Compound; Space group; System; Theory; Theoretical band gap [eV]; measured
wurtzite ZnS; P63mc, No. 186; -; GW (G₀W₀@PBE); 3.5; band gap 3.91 eV (2H, 2 K, gap at Gamma)
2H-SnS2; P-3m1, No. 164; -2% biaxial strain in the (0001) plane; LDA; 1.2; SnS2 (P-3m1): band gap 2.1 eV (n-type)
zinc-blende BP; F-43m, No. 216; -; HSE06; 2.0; band gap 2.0 eV (300 K)
Nb2C; P-3m1, No. 164; at 6 GPa; PBE+rVV10L; 0.0; NbC0.5 (alloy, orthorhombic) at ambient pressure: band gap 0 eV (a metal, no gap)
PtS; P42/mmc; -; GGA-PBE; 0.3; optical gap 0.8 eV (tetragonal, B17, polycrystal)
NaCl-type LaTe; -; -; HSE06; 0.0; band gap 0 eV (NaCl type, a metal, no gap)
Li2Se; Fm-3m, No. 225; on the lattice of Li2S; PBE0; 4.4; -
B4As3N; P-43m, No. 215; -; HSE06+D3(BJ); 0.9; -
Si2N2O; Cmc21, No. 36; +1% uniaxial strain along [010]; GGA-PBEsol; 4.9; -
MgO; -; at 4.5 GPa; HSE06@PBE; 6.8; MgO (Fm-3m) at ambient pressure: band gap 7.8 eV (direct)
WC-type NbN; P-6m2, No. 187; -; r²SCAN; 0.0; NbN (δ, cubic, Fm-3m): band gap 0 eV (a metal, no gap)
cubic K3Bi; -; -; GW (G₀W₀@PBEsol); 0.7; -
HgH2; P42/mnm, No. 136; -; HSE03; 2.3; -
brucite MgH2O2; -; +1% uniaxial strain along [11-20]; HSE06; 6.4; -
zinc-blende CdTe; F-43m; +0.5% biaxial strain in the (001) plane; GW (G₀W₀@PBE); 1.3; unstrained CdTe (F-43m): band gap 1.45 eV (bulk)
β-AgI; P63mc; at 4 GPa; r²SCAN; 1.8; AgI (P63mc) at ambient pressure: band gap 2.8 eV
AlAs; -; -; GW (G₀W₀@PBE); 2.1; band gap 2.16 eV (298 K)
AlB2-type YB2; P6/mmm, No. 191; +1% uniaxial strain along [11-20]; LDA; 0.0; unstrained YB2 (P6/mmm): band gap 0 eV (metallic, no gap)
2H-SiC; P63mc; +4.5% biaxial strain in the (10-10) plane; GFN1-xTB (tight binding); 2.5; unstrained SiC (2H, P63mc): band gap 3.2 eV
w-BN; P63mc, No. 186; -3.6% biaxial strain in the (10-10) plane; non-SCC DFTB (tight binding); 8.4; unstrained BN (phase not stated): band gap 6.4 eV (300 K, indirect)
tetragonal ZrO2; -; -; LDA; 3.9; band gap 5.8 eV (tetragonal)
NaCl; -; at 4 GPa; GW (G₀W₀@PBE); 8.6; NaCl (NaCl structure, Fm-3m) at ambient pressure: band gap 8.5 eV (approximate value)
hawleyite (CdS); -; -; LDA; 0.9; band gap 2.42 eV (sphalerite, 298 K)
SrI2; Fm-3m, No. 225; -; GW (G₀W₀@LDA); 4.7; -